First-principles data

PBEsol predicts that Pd2GeIn (space group C222) has a density of 9.799 g/cm³, a mean distance to the nearest neighbour of 2.605 Å, a lattice constant a of 2.987 Å, a lattice constant b of 8.576 Å, a lattice constant c of 5.295 Å and a mean distance from the In site to its 4 nearest neighbours of 2.678 Å.
In experiments on unstrained InGaZnO4 (R-3m), the electron mass is 0.2 m_e (Seebeck coefficient against carrier density). PBEsol predicts that indium gallium zinc oxide (InGaZnO4) (space group R3m, No. 160) (-3% uniaxial strain along [0001]) has a mean electron mass of 0.19 m_e.
LDA predicts that a sheet of WMoSe4 (+2% biaxial strain in its plane) has an electron affinity of 4.0 eV.
HSE06@PBE gives CsNaPb2Br6 (space group P4/mmm) (on the lattice of CsNaPb2I6) a computed band gap of 2.8 eV.
r²SCAN predicts that tantalum tungsten nitride (TaWN2) (space group Pmm2, No. 25) (+1% biaxial strain in the (010) plane) has a lowest optical phonon at the zone centre (negative if imaginary) of 131.6 cm⁻¹.
PBEsol predicts that Pt4GeSi3 (space group R3m) has an energy of formation of -0.5 eV/atom.
PBE0@PBE predicts that BiSbSTe2 (space group R3m, No. 160) has a computed smallest direct gap of 1.288 eV.
GFN1-xTB (tight binding) predicts that Ga6SbAs5 (space group P3m1, No. 156) (+4.5% biaxial strain in the (11-20) plane, other dimensions held) has an energy relative to the unstrained cell of 37.70 meV/atom and a mean in-plane stress, positive in tension of 4.876 GPa.
PBE predicts that lithium manganese vanadium oxide (Li2MnV3O8) (space group P63mc, No. 186) has an energy of formation of -2.2 eV/atom.
PBE predicts that inverse spinel Ga2MgO4 (space group Imma, No. 74) (+2.25% uniaxial strain along [001]) (remark: doubtful: the differences between the cells may be largely numerical noise or rounding) has a mean electron mass of 0.25 m_e.
r²SCAN predicts that Ti2NbC2Si (space group P-6m2, No. 187) has an energy of formation of -0.9 eV/atom.
PBEsol gives cobalt zinc oxide (CoZn2O3) (space group Cm, No. 8) an energy of formation of -1.2 eV/atom.
revPBE predicts that a two-dimensional (2D) nanosheet of ordered GeS0.5Se0.5 (+2.4% biaxial strain in its plane) (remark: doubtful: it relaxed to a cell whose proportions differ from the given one's by over 8%) has an ionization energy of 5.1 eV.
PBEsol predicts that zinc-blende HfC (-1.5% uniaxial strain along [001]) (remark: doubtful: the gap is so narrow that the bands may be inverted) has a hole mass (harmonic mean over directions) of 0.713 m_e.
PBE predicts that tantalum niobium phosphide (TaNb6P7) (space group P-6m2, No. 187) has a density of 7.077 g/cm³, a mean distance to the nearest neighbour of 2.545 Å, a lattice constant a of 3.328 Å, a lattice constant c of 23.36 Å and a mean distance from the P site to its 6 nearest neighbours of 2.545 Å.
optB86b-vdW predicts that palladium nickel silicide (PdNi3Si2) (space group P-3m1, No. 164) (at 1.5 GPa) has a computed band gap of 0.0 eV.
HSE06@PBE gives MgKCO3F (space group P-6m2, No. 187) a computed smallest direct gap of 5.526 eV.
PBE+D4 predicts that tetradymite-type Sb2SeTe2 (+2.25% uniaxial strain along [11-20]) has a lowest optical phonon at the zone centre (negative if imaginary) of 51.14 cm⁻¹.
LDA (VWN) predicts that ordered Ta0.5Nb0.5Mo (space group P2/m, No. 10) has a computed band gap of 0.0 eV.
PBE+U gives Eu2OsGa6Al2 intermetallic (space group P4/mmm, No. 123) a volume of 20 Å³/atom.
Experiment gives unstrained YAlO3 (orthorhombic distorted perovskite (Pbnm), Pnma) an electronic permittivity of 3.625 (single crystal, along b, 300 K, spectroscopic ellipsometry). PBEsol gives yttrium aluminum oxide (YAlO3) (space group R-3c, No. 167) (+0.5% uniaxial strain along [0001]) a lowest optical phonon at the zone centre (negative if imaginary) of -28.49 cm⁻¹ and a mean electronic relative permittivity of 4.278.
r²SCAN+rVV10 gives ordered CdS0.5Te0.5 (space group Cm, No. 8) a mean electron mass of 0.11 m_e.
PBE predicts that LiPt6Mg (space group P4/mmm) has a density of states within about 0.2 eV of the Fermi level of 0.710 states/eV per atom.
PET-OMat-S (machine-learned potential) predicts that a two-dimensional (2D) nanosheet of ordered In0.5Ga0.5S0.25Se0.75 (+4.8% biaxial strain in its plane) has an energy relative to the unstrained cell of 32.11 meV/atom and a mean in-plane stress, positive in tension of 2.908 N/m.